DFT results

TiO2 in P6222, +2% biaxial strain in the (10-10) plane by DFT (PBE) (remark: doubtful) -> harmonic mean of the directional hole effective masses 1.722 m₀ [measured: unstrained TiO2 (anatase, I41/amd): hole mass 0.8 m_e]
beta′-AgZn in Pm-3m, +2% uniaxial strain along [111] by PBE+SOC -> D(E) averaged from about 0.2 eV below to about 0.2 eV above E$_F$ 0.241 states/eV per atom, mean carrier speed at the Fermi energy 14.68 10⁵ m/s
Al3P2As in Pmm2 by DFT (PBE) -> conduction-band effective mass 0.31 m₀
RbKVF$_6$ in P2$_1$, monoclinic by PBE+U -> ΔH$_f$ -3.17 eV/atom
wurtzite-derived orthorhombic zinc tin nitride in Pna2$_1$, orthorhombic by DFT (PBEsol) -> volume per atom 13.4 Å³ per atom
Sc2AlGaN4 in Pm by DFT (PBE) (remark: doubtful) -> harmonic mean of the directional hole effective masses 2.721 m₀
cubic perovskite BaRuO3 in Pm-3m by DFT (PBE) -> volume per atom 13.2 Å³ per atom [measured: BaRuO3 (R-3m): volume 13.78 Å³/atom (diffraction)]
Ca$_2$FeMoBi$_4$ in P$\bar{4}$m2, tetragonal, at 6 GPa by r2SCAN meta-GGA -> net magnetic moment μ 0.39 μB per atom
wurtzite mercury sulfide, on the lattice of CdS by PBE0 -> computed E$_g$^dir 1.157 eV [measured: unstrained HgS (α (cinnabar, hexagonal), P3121): band gap 2.0 eV]
MoSn$_3$S$_8$ in R$\bar{3}$m, rhombohedral by PET-MAD-S 1.6 (machine-learned potential) -> elastic stiffness constant C$_{44}$ 25.52 GPa, Voigt-Reuss-Hill Poisson ratio ν$_{VRH}$ 0.246, longitudinal sound speed in the polycrystalline material 4.224 km s⁻¹, transverse sound velocity v$_t$ of the polycrystalline aggregate 2.453 km s⁻¹, Debye temperature from elastic wave velocities 282.4 K
gamma-tin nitride by PBE0@PBE -> computed energy gap 2.20 eV [measured: band gap 1.6 eV (powder, soft X-ray absorption and emission spectroscopy)]
Ga$_3$P$_2$As in P3m1, trigonal, at 6 GPa by DFT (PBEsol) -> lowest Γ-point phonon frequency excluding acoustic modes (imaginary reported as negative) 55.28 cm^-1, mean clamped-ion dielectric constant 10.94, isotropically averaged refractive index n(λ → ∞) 3.308
Co3Ni4Cu in P4mm, -2% uniaxial strain along [100] by DFT (PBE) -> volume per atom 10.9 Å³ per atom
Ru$_2$Co$_4$NiPt in P2/m, monoclinic, -1.5% biaxial strain in the (010) plane by DFT (PBE) -> a 4.395 angstrom, unit-cell parameter b 2.637 angstrom, c lattice constant 8.523 angstrom, density ρ 11.78 g cm⁻³, average nearest-neighbor distance 2.515 angstrom, shortest Pt nearest-neighbour distance 2.563 angstrom
GaP in R-3m, +3.6% biaxial strain in the (0001) plane, other dimensions held by DFT (PBEsol) (remark: doubtful) -> mean clamped-ion dielectric constant 13.31, isotropically averaged refractive index n(λ → ∞) 3.648 [measured: unstrained GaP (F-43m): refractive index 3.31 (visible); unstrained GaP (zincblende, F-43m): electronic permittivity 9 (298 K)]
Ge5Si3 in P3m1, -3.6% uniaxial strain along [0001] by GFN1-xTB (tight binding) -> elastic strain energy 11.87 meV/atom, uniaxial tensile stress (negative in compression) -4.539 GPa